{"compound": "CrF₄ (chromium tetrafluoride)", "space_group": "P2₁/c", "method": "vdW-DF2", "mean atomic volume [Å³/atom]": 12.5, "experimental value": "CrF4 (C2/c): volume = 12.42 Å³/atom (diffraction)"}
{"compound": "NiAg5", "space_group": "Cmmm", "system": "+1.5% biaxial strain in the (001) plane", "method": "MACE-MPA-0 (machine-learned potential)", "mean atomic volume [Å³/atom]": 17.0}
{"compound": "La2CaTiO6", "space_group": "R-3", "method": "GGA-PBEsol", "mean atomic volume [Å³/atom]": 13.4}
{"compound": "NaAgAl₂S₄ (sodium silver aluminum sulfide)", "space_group": "I4̄", "system": "biaxial ε∥ = -2%, (001) plane", "method": "N12", "mean atomic volume [Å³/atom]": 21.2}
{"compound": "β-tin", "space_group": "I4₁/amd", "system": "+1% uniaxial deformation along [001]", "method": "GFN1-xTB (tight binding)", "mean atomic volume [Å³/atom]": 22.4, "experimental value": "unstrained Sn (I41/amd): volume = 27.06 Å³/atom (298 K, diffraction)"}
{"compound": "In₃Al₂As₅ (indium aluminum arsenide)", "space_group": "R3m", "system": "+4.5% uniaxial deformation along [0001]", "method": "r2SCAN50", "mean atomic volume [Å³/atom]": 26.0}
{"compound": "HgZnTe₂ (mercury zinc telluride)", "space_group": "P4̄m2", "system": "biaxial ε∥ = -1.5%, (001) plane", "method": "Stillinger-Weber (force field)", "mean atomic volume [Å³/atom]": 30.5}
{"compound": "Pb₃Si₂Ge", "space_group": "Cm", "method": "HSE06", "mean atomic volume [Å³/atom]": 30.0}
{"compound": "intermetallic MoZn₇", "space_group": "Fm3̄m", "method": "LDA", "mean atomic volume [Å³/atom]": 13.2}
{"compound": "YTlS₂ (yttrium thallium sulfide)", "space_group": "C2/m", "method": "PET-OMAD-S (machine-learned potential)", "mean atomic volume [Å³/atom]": 25.0}
{"compound": "stannite-type copper cadmium tin selenide", "method": "HISS", "mean atomic volume [Å³/atom]": 24.5, "experimental value": "volume = 24.26 Å³/atom (diffraction)"}
{"compound": "AgSbF₆ (silver hexafluoroantimonate)", "space_group": "R3̄", "system": "at 3 gigapascals", "method": "HISS", "mean atomic volume [Å³/atom]": 14.7, "experimental value": "AgSbF6 (Ia-3) at ambient pressure: volume = 14.93 Å³/atom (diffraction)"}
{"compound": "InSe", "space_group": "Pnnm", "method": "r²SCAN", "mean atomic volume [Å³/atom]": 27.7}
{"compound": "YBaCuFeO₅", "space_group": "P4mm", "system": "-1% uniaxial deformation along [001]", "method": "GGA-PBEsol", "remark": "not the ground state", "mean atomic volume [Å³/atom]": 12.3}
{"compound": "intermetallic Mg₈Cu₂AlZn", "space_group": "P422", "method": "HISS", "mean atomic volume [Å³/atom]": 19.4}
{"compound": "Cs₄H₄TeS₃", "space_group": "Cm", "method": "GGA-PBEsol", "mean atomic volume [Å³/atom]": 27.5}
{"compound": "CaAg₂GeS₄", "space_group": "I222", "system": "+0.75% uniaxial deformation along [100]", "method": "SevenNet-0 (machine-learned potential)", "mean atomic volume [Å³/atom]": 22.3}
{"compound": "GeSiO₄", "space_group": "Cmmm", "system": "biaxial ε∥ = -0.8%, (010) plane", "method": "WC", "mean atomic volume [Å³/atom]": 8.6}
{"compound": "K₂HgSnSe₄ (potassium mercury tin selenide)", "space_group": "I4̄2m", "system": "biaxial ε∥ = -1.5%, (001) plane", "method": "PET-MAD-S 1.6 (machine-learned potential)", "mean atomic volume [Å³/atom]": 28.3, "experimental value": "unstrained K2HgSnSe4 (I-42m): volume = 28.27 Å³/atom (diffraction)"}
{"compound": "cubic perovskite CsYbCl₃", "space_group": "Pm3̄m", "method": "SG4", "mean atomic volume [Å³/atom]": 30.1}
{"compound": "HfNiP (hafnium nickel phosphide)", "space_group": "P6̄m2", "method": "r2SCAN+SOC", "mean atomic volume [Å³/atom]": 14.3}
{"compound": "MgZr₃C (magnesium zirconium carbide)", "space_group": "Pm3̄m", "method": "r²SCAN", "mean atomic volume [Å³/atom]": 19.4}
{"compound": "Ca4IrRh3Ag2", "space_group": "Cm", "method": "MACE-MPA-0 (machine-learned potential)", "mean atomic volume [Å³/atom]": 21.9}
{"compound": "Al₃BP₃As", "space_group": "Pmm2", "system": "biaxial ε∥ = +1%, (001) plane", "method": "GFN1-xTB (tight binding)", "mean atomic volume [Å³/atom]": 19.1}